Calculated properties

Hg$_{4}$SrGe$_{3}$ [#123] | PBEsol+D3(BJ) | atomic volume: 22.8 Å^3/atom
Zn$_{3}$CrSe$_{4}$ [#215], collinear AFM, moments changing sign from one (111) plane to the next | DFT (PBEsol) | atomic volume: 22.3 Å^3/atom
CdZnMg$_{4}$O$_{6}$ [#5], ε_[010] = -1%, uniaxial | r2SCAN meta-GGA | atomic volume: 10.0 Å^3/atom
PbTa$_{8}$ [#139] | r²SCAN+SOC | atomic volume: 18.7 Å^3/atom
PbNiLi$_{2}$O$_{4}$ [#10] | HSE06 hybrid DFT | atomic volume: 10.3 Å^3/atom
IrFe$_{3}$ [#123], (001)-plane biaxial strain: +2.4% | PET-OMat-S (machine-learned potential) | atomic volume: 13.1 Å^3/atom
ordered GaTe$_{0.5}$S$_{0.5}$ [#123] | r2SCAN meta-GGA | atomic volume: 21.7 Å^3/atom
K4AuI2Cl [P2/m] | r2SCAN meta-GGA | atomic volume: 39.2 Å^3/atom
SnInCu$_{6}$ [#187] | HSE06 hybrid DFT | atomic volume: 14.3 Å^3/atom
Ti$_{4}$CaSrO$_{8}$ [#38] | HSE06 hybrid DFT | atomic volume: 11.0 Å^3/atom
PtHf$_{3}$S$_{4}$Te$_{4}$ [#10], (100)-plane biaxial strain: +1% | rev-vdW-DF2 | atomic volume: 26.0 Å^3/atom
L10 GaMn [#123] | DFT (PBEsol) (remark: not the ground state) | atomic volume: 12.8 Å^3/atom
Ga2ScAl3N4P2 [Cm], +1% biaxial strain in the (001) plane | HSE06 hybrid DFT | atomic volume: 14.5 Å^3/atom
Sn$_{2}$Zr$_{5}$C$_{3}$ [#166] | DFT (PBEsol) | atomic volume: 16.6 Å^3/atom
Cr$_{4}$GdC$_{4}$ [#87] | SevenNet-0 (machine-learned potential) | atomic volume: 10.8 Å^3/atom
ZnHgCd$_{3}$S$_{5}$ [#160] | HSE06 hybrid DFT | atomic volume: 24.5 Å^3/atom
TiCs$_{2}$I$_{6}$ [#225] | r²SCAN+D3(BJ)-ATM | atomic volume: 42.2 Å^3/atom
Al$_{4}$Ga$_{2}$Sb$_{5}$As [#8] | DFT (PBEsol) | atomic volume: 28.0 Å^3/atom
VSrF$_{6}$ [#166], collinear AFM, moments changing sign from one (0001) plane to the next | DFT (PBEsol) | atomic volume: 12.6 Å^3/atom
In$_{3}$AsSb$_{2}$ [#164], ε_[0001] = -1.6%, uniaxial | PET-OMAD-S (machine-learned potential) | atomic volume: 25.7 Å^3/atom
BiBa$_{3}$O [#221], (111)-plane biaxial strain: +1% | r2SCAN meta-GGA | atomic volume: 32.7 Å^3/atom
ordered Sc$_{3}$Zr$_{0.5}$Ti$_{0.5}$ [#25] | DFT (PBEsol) | atomic volume: 22.4 Å^3/atom
ZrSrO$_{3}$ [#161] | DFT-LDA (remark: doubtful) | atomic volume: 13.4 Å^3/atom; vs measured: ZrSrO3 (Pnma): volume = 13.79 Å³/atom (diffraction)
Cu$_{3}$Se$_{2}$ [#155], P = 12 GPa | r2SCAN meta-GGA | atomic volume: 15.0 Å^3/atom; vs measured: Cu3Se2 (P-421m) at ambient pressure: volume = 17.56 Å³/atom (diffraction)